| Crystal | Symmetry | Functional | Result | measured |
|---|---|---|---|---|
| AgHgZnInSeS3 | P1 | QSGW with the vertex | band gap by QSGW with the vertex 1.63 eV; least direct gap by QSGW with the vertex 1.63 eV | - |
| PtO2 | R-3m | r2SCAN+D4 | bulk modulus 86 GPa | PtO2 (Pa-3): bulk modulus = 314 GPa |
| Ti3Ta5 | P-4m2 | r2SCAN | density 12.20 g/cm³; energy above competing phases 66 meV/atom; cohesive energy 6.67 eV/atom; states at Fermi level 1.05 per eV per atom | - |
| Co20Si3B6 | Fm-3m | r2SCAN | volume 9.5 Å³ per atom | - |